Simulation summary

Crystal, Symmetry, System, measured, Functional, Result
tetragonal ordered Sc₀.₄Ga₀.₂Al₀.₄N, I4̄m2, -, -, PET-OMat-S+D3(BJ) (machine-learned potential), lowest Γ-point phonon frequency excluding acoustic modes (imaginary reported as negative) 119.7 cm⁻¹
cubic Co₂InMn, Fm3̄m, -, -, rSCAN, density of states within about 0.2 eV of the Fermi energy 0.998 states/eV per atom; mean Fermi speed 2.924 10⁵ m/s; spin polarization near E_F -56.88 %; largest on-site spin moment 3.453 Bohr magnetons
cubic Ag₃Hg, Pm3̄m, -, -, HSE06 hybrid DFT, computed energy band gap 0.00 eV
C24H18N6, P-1, at 1 GPa, "C24H18N6 (P-1) at ambient pressure: volume 10.20 Å³/atom (298 K, diffraction)", r2SCAN+D3(BJ), mean atomic volume 9.0 Å3/atom